DFT results

At the PBEsol level, W2Mo in P-3m1 (on the lattice of TiW2) shows a ⟨d_NN⟩ of 2.719 Å and an average of the 8 shortest interatomic distances from the Mo site of 2.725 Å.
According to PBEsol, NaSbP2 in Fd-3m has a volume per atom of 48 Å3/atom.
At the PBE level, Cu2SrBaO4 in Amm2 shows a lattice parameter a of 4.056 Å, a b-axis lattice constant of 3.857 Å, a c-axis length of 16.45 Å, a crystal density of 5.370 g/cc and a ⟨d_NN⟩ of 2.073 Å.
According to PBE, Cu2TeSe in P-6m2 (-3% biaxial strain in the (0001) plane, other dimensions held) has a ⟨d_NN⟩ of 2.596 Å, a shortest Te–X distance (X in the first shell) of 2.668 Å and a maximum first-shell Te–neighbour separation r_max of 2.668 Å.
At the PBEsol level, barium aluminum tantalate (Ba2AlTaO6) in P4/mmm (-1% biaxial strain in the (001) plane) shows a lattice parameter a of 3.962 Å, a c-axis length of 8.089 Å, a crystal density of 7.568 g/cc, a ⟨d_NN⟩ of 2.124 Å, a shortest Al–X distance (X in the first shell) of 1.981 Å and a maximum first-shell Al–neighbour separation r_max of 2.062 Å.
At the r2SCAN level, Sn2CuCo in P-3m1 (-1% biaxial strain in the (11-20) plane) shows a volume per atom of 17 Å3/atom.
According to PBEsol, Nb2Ti2CN3 in Pmmm (-0.5% uniaxial strain along [010]) has a calculated energy gap of 0.0 eV.
At the rev-vdW-DF2 level, SnPbO2 in Pma2 (-1% biaxial strain in the (001) plane) shows a maximum first-shell Sn–neighbour separation r_max of 2.392 Å and a (001) out-of-plane strain of 0.390 %.
At the LDA level, rock-salt hafnium mononitride shows a bulk elastic modulus of 310 GPa. As measured, it has a bulk modulus of 260 GPa.
According to r2SCAN, Sn3Si3N8 in Pm (+2.4% biaxial strain in the (010) plane) has a volume per atom of 14 Å3/atom.
According to AM05, Pb3HfTi2O9 in Cmmm has an electron effective mass of 0.71 m₀.
At the PBEsol level, Co2Pd2SeSTe2 in P3m1 shows a D(E) averaged from about 0.2 eV below to about 0.2 eV above E_F of 0.801 states/eV per atom.